Calculated properties

beryllonite (sodium beryllium phosphate) (P21/c) / PBE+D3 / high-frequency relative permittivity 2.54
t-zirconium dioxide, r2SCAN-optimized structure / r²SCAN with independent particles and G0W0's gap / high-frequency relative permittivity 4.54; vs experiment: electronic permittivity = 4.9 (tetragonal, orientation average)
alpha-KNO3 (Pnma) / PBE / high-frequency relative permittivity 2.05
La2MgTiO6 (P21/c) / r2SCAN / high-frequency relative permittivity 4.81
sodium chlorate (P213) / HSE06 / high-frequency relative permittivity 2.20; vs experiment: electronic permittivity = 2.26 (square of refractive index, labelled sodium D line)
X2-Y2SiO5 (C2/c) / B3LYP / high-frequency relative permittivity 3.12; vs experiment: electronic permittivity = 3.11 (least principal value, infrared generalized ellipsometry)
barite-type strontium sulfate, r2SCAN-optimized structure / r²SCAN with independent particles and r²SCAN's gap / high-frequency relative permittivity 2.87
dysprosium gallium garnet (Dy3Ga5O12) / revPBE / high-frequency relative permittivity 4.18